Simulation summary

Experiment gives BP (F-43m) a thermal conductivity of 490 W/(m K) (295 K, time-domain thermoreflectance). zinc-blende BP [F-43m] was studied in PET-OMat-S (machine-learned potential), where its isotropic average of the lattice thermal conductivity tensor at 300 K equals 418.6 W/(m K) and its orientation-averaged phonon thermal conductivity at 300 K for isotopically pure material equals 468.1 W/(m K).

BeZn2S2Te [Imm2] was studied in PET-MAD-S 1.6 (machine-learned potential), where its isotropic average of the lattice thermal conductivity tensor at 300 K equals 18.11 W/(m K) and its orientation-averaged phonon thermal conductivity at 300 K for isotopically pure material equals 19.21 W/(m K).

ordered Sn0.125Ge0.75Si0.125 [#156] was studied in PET-MAD-S 1.6 (machine-learned potential), where its isotropic average of the lattice thermal conductivity tensor at 300 K equals 26.11 W/(m K), its lattice thermal conductivity perpendicular to the c axis at 300 K equals 29.71 W/(m K), its lattice thermal conductivity κL along c at 300 K equals 18.91 W/(m K) and its orientation-averaged phonon thermal conductivity at 300 K for isotopically pure material equals 28.89 W/(m K).

wurtzite MgS [P63mc] was studied in PET-OMat-S (machine-learned potential), where its isotropic average of the lattice thermal conductivity tensor at 300 K equals 33.76 W/(m K), its lattice thermal conductivity perpendicular to the c axis at 300 K equals 32.97 W/(m K), its lattice thermal conductivity κL along c at 300 K equals 35.34 W/(m K) and its orientation-averaged phonon thermal conductivity at 300 K for isotopically pure material equals 35.45 W/(m K).

Be3S8Zn5 [#156] was studied in DFT (r2SCAN) (remark: doubtful), where its isotropic average of the lattice thermal conductivity tensor at 300 K equals 16.04 W/(m K) and its lattice thermal conductivity κL along c at 300 K equals 12.67 W/(m K).

MgNaSb [#129] was studied in DFT (r2SCAN), where its isotropic average of the lattice thermal conductivity tensor at 300 K equals 2.370 W/(m K), its lattice thermal conductivity perpendicular to the c axis at 300 K equals 2.868 W/(m K), its lattice thermal conductivity κL along c at 300 K equals 1.375 W/(m K) and its orientation-averaged phonon thermal conductivity at 300 K for isotopically pure material equals 2.434 W/(m K).

Within DFT (PBEsol), Hg4MgSeTe4 [#44] (remark: doubtful: two programs disagree under PBEsol) is found to have an isotropic average of the lattice thermal conductivity tensor at 300 K of 0.626 W/(m K) and an orientation-averaged phonon thermal conductivity at 300 K for isotopically pure material of 0.629 W/(m K).

ordered MgSe0.5Te0.5 [#122] (-0.75% biaxial strain in the (100) plane) was studied in PET-OMat-S (machine-learned potential), where its isotropic average of the lattice thermal conductivity tensor at 300 K equals 8.620 W/(m K), its lattice thermal conductivity perpendicular to the c axis at 300 K equals 8.835 W/(m K), its lattice thermal conductivity κL along c at 300 K equals 8.191 W/(m K) and its orientation-averaged phonon thermal conductivity at 300 K for isotopically pure material equals 8.917 W/(m K).

Within DFT (PBEsol), SSeSi [#24] is found to have an isotropic average of the lattice thermal conductivity tensor at 300 K of 5.627 W/(m K) and an orientation-averaged phonon thermal conductivity at 300 K for isotopically pure material of 5.802 W/(m K).

Within PET-OMat-S+D3(BJ) (machine-learned potential), HfOSe [#129] is found to have an isotropic average of the lattice thermal conductivity tensor at 300 K of 10.55 W/(m K), a lattice thermal conductivity perpendicular to the c axis at 300 K of 12.76 W/(m K), a lattice thermal conductivity κL along c at 300 K of 6.127 W/(m K) and an orientation-averaged phonon thermal conductivity at 300 K for isotopically pure material of 10.87 W/(m K).

In the lab, unstrained ZnSnP2 (I-42d) shows a thermal conductivity of 4.2 W/(m K) (polycrystal, 300 K, flash thermal diffusivity). zinc tin phosphide [#115] (+1.6% biaxial strain in the (001) plane) was studied in PET-MAD-S 1.6 (machine-learned potential), where its isotropic average of the lattice thermal conductivity tensor at 300 K equals 39.80 W/(m K), its lattice thermal conductivity perpendicular to the c axis at 300 K equals 42.19 W/(m K), its lattice thermal conductivity κL along c at 300 K equals 35.00 W/(m K) and its orientation-averaged phonon thermal conductivity at 300 K for isotopically pure material equals 47.15 W/(m K).

Within DFT (r2SCAN), Föppl-structure lithium peroxide (+0.8% biaxial strain in the (10-10) plane) is found to have an isotropic average of the lattice thermal conductivity tensor at 300 K of 6.739 W/(m K), a lattice thermal conductivity perpendicular to the c axis at 300 K of 7.279 W/(m K), a lattice thermal conductivity κL along c at 300 K of 5.659 W/(m K) and an orientation-averaged phonon thermal conductivity at 300 K for isotopically pure material of 6.809 W/(m K).

Measurements on SnS2 (P-3m1) find a thermal conductivity of 3.45 W/(m K) (nanostructure, 16 nm, in the basal plane, 295 K, microfabricated thermoelectric measurement platform). 2H-tin disulfide was studied in PET-OMAD-S+D3(BJ) (machine-learned potential), where its isotropic average of the lattice thermal conductivity tensor at 300 K equals 9.765 W/(m K), its lattice thermal conductivity perpendicular to the c axis at 300 K equals 13.24 W/(m K), its lattice thermal conductivity κL along c at 300 K equals 2.804 W/(m K) and its orientation-averaged phonon thermal conductivity at 300 K for isotopically pure material equals 10.04 W/(m K).

BBrN2Sr2 [#166] was studied in DFT (PBEsol) (remark: doubtful: two programs disagree under PBEsol), where its isotropic average of the lattice thermal conductivity tensor at 300 K equals 4.542 W/(m K), its lattice thermal conductivity perpendicular to the c axis at 300 K equals 5.424 W/(m K) and its orientation-averaged phonon thermal conductivity at 300 K for isotopically pure material equals 4.589 W/(m K).

Within PET-OMat-S (machine-learned potential), SnGeO4 [P2/c] is found to have an isotropic average of the lattice thermal conductivity tensor at 300 K of 15.61 W/(m K) and an orientation-averaged phonon thermal conductivity at 300 K for isotopically pure material of 16.03 W/(m K).

Within PET-OMat-S (machine-learned potential), MgZnO2 [P-4m2] is found to have an isotropic average of the lattice thermal conductivity tensor at 300 K of 29.75 W/(m K), a lattice thermal conductivity perpendicular to the c axis at 300 K of 34.21 W/(m K), a lattice thermal conductivity κL along c at 300 K of 20.81 W/(m K) and an orientation-averaged phonon thermal conductivity at 300 K for isotopically pure material of 31.76 W/(m K).

ordered Ge0.5Si0.5O2 [#65] (+3% shear strain between [001] and [100]) was studied in PET-OMat-S+D3(BJ) (machine-learned potential), where its isotropic average of the lattice thermal conductivity tensor at 300 K equals 47.53 W/(m K) and its orientation-averaged phonon thermal conductivity at 300 K for isotopically pure material equals 49.71 W/(m K).

In2N3Sc [#164] (-1.5% biaxial strain in the (0001) plane) was studied in PET-OMat-S+D3(BJ) (machine-learned potential), where its isotropic average of the lattice thermal conductivity tensor at 300 K equals 11.60 W/(m K), its lattice thermal conductivity perpendicular to the c axis at 300 K equals 12.09 W/(m K), its lattice thermal conductivity κL along c at 300 K equals 10.62 W/(m K) and its orientation-averaged phonon thermal conductivity at 300 K for isotopically pure material equals 11.61 W/(m K).

Within PET-MAD-S 1.6 (machine-learned potential), AlPSi [#156] is found to have an isotropic average of the lattice thermal conductivity tensor at 300 K of 92.05 W/(m K), a lattice thermal conductivity perpendicular to the c axis at 300 K of 95.59 W/(m K), a lattice thermal conductivity κL along c at 300 K of 84.96 W/(m K) and an orientation-averaged phonon thermal conductivity at 300 K for isotopically pure material of 93.64 W/(m K).

Within DFT (r2SCAN), NaCl-type magnesium selenide (at 3 GPa) is found to have an isotropic average of the lattice thermal conductivity tensor at 300 K of 16.68 W/(m K) and an orientation-averaged phonon thermal conductivity at 300 K for isotopically pure material of 17.36 W/(m K).

BiRbS2 [#160] was studied in PET-OMat-S (machine-learned potential), where its isotropic average of the lattice thermal conductivity tensor at 300 K equals 1.291 W/(m K), its lattice thermal conductivity perpendicular to the c axis at 300 K equals 1.527 W/(m K), its lattice thermal conductivity κL along c at 300 K equals 0.819 W/(m K) and its orientation-averaged phonon thermal conductivity at 300 K for isotopically pure material equals 1.293 W/(m K).

NaLi2Sb [R3m] was studied in DFT (PBEsol) (remark: doubtful), where its isotropic average of the lattice thermal conductivity tensor at 300 K equals 2.254 W/(m K), its lattice thermal conductivity perpendicular to the c axis at 300 K equals 2.775 W/(m K) and its orientation-averaged phonon thermal conductivity at 300 K for isotopically pure material equals 2.264 W/(m K).

Within DFT (r2SCAN), tetragonal LaVO4 [I41/amd] is found to have an isotropic average of the lattice thermal conductivity tensor at 300 K of 8.047 W/(m K), a lattice thermal conductivity perpendicular to the c axis at 300 K of 7.119 W/(m K), a lattice thermal conductivity κL along c at 300 K of 9.903 W/(m K) and an orientation-averaged phonon thermal conductivity at 300 K for isotopically pure material of 8.054 W/(m K).

ordered Hg0.25Zn0.75Se [#160] was studied in PET-OMat-S (machine-learned potential), where its isotropic average of the lattice thermal conductivity tensor at 300 K equals 2.064 W/(m K), its lattice thermal conductivity perpendicular to the c axis at 300 K equals 2.655 W/(m K), its lattice thermal conductivity κL along c at 300 K equals 0.883 W/(m K) and its orientation-averaged phonon thermal conductivity at 300 K for isotopically pure material equals 2.119 W/(m K).

MgCdZn2S4 [R3m] was studied in DFT (r2SCAN) (remark: doubtful), where its isotropic average of the lattice thermal conductivity tensor at 300 K equals 8.647 W/(m K), its lattice thermal conductivity κL along c at 300 K equals 4.896 W/(m K) and its orientation-averaged phonon thermal conductivity at 300 K for isotopically pure material equals 9.011 W/(m K).

Measurements on unstrained Si3N4 (P63/m) find a thermal conductivity of 69 W/(m K) (in the basal plane, 300 K) and a thermal conductivity of 180 W/(m K) (along c, 300 K). Measurements on unstrained Si3N4 (phase not stated) find a thermal conductivity of 30 W/(m K) (ceramic, dense). Within PET-OMat-S (machine-learned potential), spinel silicon nitride (+1.5% uniaxial strain along [111]) is found to have an isotropic average of the lattice thermal conductivity tensor at 300 K of 86.09 W/(m K), a lattice thermal conductivity perpendicular to the c axis at 300 K of 85.31 W/(m K), a lattice thermal conductivity κL along c at 300 K of 87.66 W/(m K) and an orientation-averaged phonon thermal conductivity at 300 K for isotopically pure material of 88.32 W/(m K).

Experimentally, As2BaCd2 (P-3m1) at ambient pressure has a thermal conductivity of 2.8 W/(m K) (polycrystal, 300 K, less the electrons' part) and a thermal conductivity of 2.83 W/(m K) (polycrystal, 295 K, laser flash). Within PET-OMat-S (machine-learned potential), CaAl2Si2-type As2BaCd2 (at 1 GPa) is found to have an isotropic average of the lattice thermal conductivity tensor at 300 K of 2.683 W/(m K), a lattice thermal conductivity perpendicular to the c axis at 300 K of 2.915 W/(m K), a lattice thermal conductivity κL along c at 300 K of 2.219 W/(m K) and an orientation-averaged phonon thermal conductivity at 300 K for isotopically pure material of 2.702 W/(m K).

ordered Mg0.5Zn0.5S [#156] was studied in PET-MAD-S 1.6 (machine-learned potential), where its isotropic average of the lattice thermal conductivity tensor at 300 K equals 18.98 W/(m K), its lattice thermal conductivity perpendicular to the c axis at 300 K equals 20.20 W/(m K), its lattice thermal conductivity κL along c at 300 K equals 16.52 W/(m K) and its orientation-averaged phonon thermal conductivity at 300 K for isotopically pure material equals 19.89 W/(m K).

Within PET-OMat-S (machine-learned potential), LiRbSe [#129] is found to have an isotropic average of the lattice thermal conductivity tensor at 300 K of 1.538 W/(m K), a lattice thermal conductivity perpendicular to the c axis at 300 K of 1.835 W/(m K), a lattice thermal conductivity κL along c at 300 K of 0.946 W/(m K) and an orientation-averaged phonon thermal conductivity at 300 K for isotopically pure material of 1.563 W/(m K).

In the lab, CuInTe2 (chalcopyrite, I-42d) shows a thermal conductivity of 4.9 W/(m K) (300 K). Within PET-MAD-S 1.6 (machine-learned potential), CuAu-type copper indium telluride is found to have an isotropic average of the lattice thermal conductivity tensor at 300 K of 9.759 W/(m K), a lattice thermal conductivity perpendicular to the c axis at 300 K of 10.37 W/(m K), a lattice thermal conductivity κL along c at 300 K of 8.540 W/(m K) and an orientation-averaged phonon thermal conductivity at 300 K for isotopically pure material of 9.918 W/(m K).

ordered ZnS0.5Se0.5 [#156] was studied in PET-OMAD-S (machine-learned potential), where its isotropic average of the lattice thermal conductivity tensor at 300 K equals 16.79 W/(m K), its lattice thermal conductivity perpendicular to the c axis at 300 K equals 17.76 W/(m K), its lattice thermal conductivity κL along c at 300 K equals 14.83 W/(m K) and its orientation-averaged phonon thermal conductivity at 300 K for isotopically pure material equals 17.56 W/(m K).

Measurements on CuInS2 (chalcopyrite, I-42d) find a thermal conductivity of 0.037 W/(cm K), or 3.7 W/(m K). CuInS2 [R3m] was studied in DFT (PBEsol) (remark: doubtful), where its isotropic average of the lattice thermal conductivity tensor at 300 K equals 5.068 W/(m K), its lattice thermal conductivity κL along c at 300 K equals 2.944 W/(m K) and its orientation-averaged phonon thermal conductivity at 300 K for isotopically pure material equals 5.099 W/(m K).